Simulation summary

CuInTeS (Cc) was studied in HSE06+D3, where its volume equals 24.4 Å³ per atom.

Within r2SCAN+rVV10, Sr3Ge2O7 (P21/m) is found to have a volume of 15.6 Å³ per atom.

CaCu3Al2 (P6/mmm) was studied in r²SCAN, where its volume equals 16.1 Å³ per atom.

spinel CdIn2S4 was studied in r2SCAN+rVV10, where its volume equals 22.9 Å³ per atom. Experimentally, CdIn2S4 (Fd-3m) has a volume of 22.48 Å³/atom (diffraction).

Within r²SCAN, Ca3Al2O6 (R-3m) is found to have a volume of 13.7 Å³ per atom. As measured, Ca3Al2O6 (Pm-3m) has a volume of 13.43 Å³/atom (diffraction).

Ca3Al3N5 (P-1) was studied in r²SCAN, where its volume equals 13.2 Å³ per atom.

Within r2SCAN+rVV10, MnTiSe5 (P21/m) is found to have a volume of 21.7 Å³ per atom.

Sm3BiO6 (R-3) was studied in r²SCAN, where its volume equals 16.6 Å³ per atom.

SnW17Se36 (P-6m2) was studied in r2SCAN+rVV10, where its volume equals 21.0 Å³ per atom.

Within r²SCAN, Ti2NbC3 (P-3m1) is found to have a volume of 10.5 Å³ per atom.

Ba2Nb2O7 (C2/m) was studied in r²SCAN, where its volume equals 20.4 Å³ per atom.

Within HSE, Bi8ScIn3Nb4O28 (P2/m) is found to have a volume of 13.8 Å³ per atom.

Within r2SCAN+rVV10, Ge2Te3 (P-3) is found to have a volume of 35.7 Å³ per atom.

Within LDA, WNi2 (Immm) is found to have a volume of 11.7 Å³ per atom.

Within r²SCAN, AlSbO4 (Pbcn) is found to have a volume of 9.9 Å³ per atom.

Within r2SCAN+rVV10, KFeP (P4/nmm) is found to have a volume of 20.5 Å³ per atom.